Simulation summary

W$_3$TaSe$_3$Te$_5$ (space group Pm); r2SCAN+rVV10; calculated electronic band gap: 0.00 eV
h-BN (space group P6$_3$/mmc), +3% biaxial strain in (0001), no Poisson relaxation; HSE06@PBE; calculated electronic band gap: 4.52 eV [experimental value: unstrained BN (hexagonal, P63/mmc): band gap = 6.4 eV (approximate)]
TiCo (space group Pm$\bar{3}$m), biaxial ε$_∥$ = +1.5%, (001) plane; DFT-LDA; calculated electronic band gap: 0.00 eV [experimental value: unstrained TiCo (Pm-3m): band gap = 0 eV (a metal, no gap)]
4H-SiC (space group P6$_3$mc), biaxial ε$_∥$ = +1%, (11$\bar{2}$0) plane; PBE0@PBE; calculated electronic band gap: 3.70 eV [experimental value: unstrained SiC (4H, P63mc): band gap = 3.2 eV (scanning tunnelling spectroscopy)]
Sb$_2$SSe$_2$ (space group P3m1), at 3 GPa; B3PW91; calculated electronic band gap: 0.82 eV [experimental value: Sb2SSe2 (alloy, Pnma): band gap = 1.25 eV (nanostructure, optical absorption)]
AlB$_3$N$_4$ (space group Imm2); PBE+D3; calculated electronic band gap: 3.06 eV
Ba$_2$PTaO$_6$ (space group Fm$\bar{3}$m); HSE06@PBE; calculated electronic band gap: 3.09 eV
CuInSn (space group I4mm), at 3 GPa; PW91; calculated electronic band gap: 0.00 eV
Li2NbBiSe6 (space group R-3), at 6 GPa; WC; calculated electronic band gap: 0.00 eV
TaW$_4$Nb$_3$ (space group Cmmm), shear strain of +6.75% between the [001] and [010] directions; r2SCAN meta-GGA; calculated electronic band gap: 0.00 eV
Zn$_2$NI (space group P3m1); HSE06 hybrid DFT; calculated electronic band gap: 1.26 eV
CaMg$_2$Sb$_2$ (space group P$\bar{3}$m1), ε_[11$\bar{2}$0] = -0.5%, uniaxial; TASK; calculated electronic band gap: 1.99 eV
SnSi5 (space group P21/m), -1% biaxial strain in the (001) plane; r2SCAN+rVV10; calculated electronic band gap: 0.21 eV
Hf$_6$ZrN$_7$ (space group C2/m); r2SCAN meta-GGA; calculated electronic band gap: 0.00 eV
EuSrHfSnO6 (space group F-43m); DFT (PBE) (remark: doubtful: the gap is so narrow that the bands may be crossed or inverted); calculated electronic band gap: 0.13 eV
In4SbAs3 (space group P-43m), +2.25% shear strain between [110] and [001]; TPSS; calculated electronic band gap: 0.00 eV
Be2Zn3S3Se2 (space group R3m); r2SCAN meta-GGA; calculated electronic band gap: 2.68 eV
CdZnS$_2$ (space group F$\bar{4}$3m); r2SCAN meta-GGA; calculated electronic band gap: 1.79 eV
IrPtNi$_2$Si$_4$ (space group Pm); TPSS; calculated electronic band gap: 0.00 eV
WO3 (space group Pm-3m), -1% uniaxial strain along [110]; revPBE; calculated electronic band gap: 0.68 eV [experimental value: unstrained WO3 (P21/c): band gap = 2.7 eV (indirect)]
CsAlSeTe (space group Fmmm), ε_[010] = -1.5%, uniaxial; optB88-vdW; calculated electronic band gap: 2.04 eV
YAl$_7$N$_8$ (space group P4/mmm); HSE06@PBE; calculated electronic band gap: 1.68 eV
AlTaO$_4$ (space group C2/m), biaxial ε$_∥$ = +1.5%, (001) plane; DFT (PBEsol); calculated electronic band gap: 3.97 eV
HfSnS$_4$ (space group P$\bar{3}$m1); PBE0; calculated electronic band gap: 2.47 eV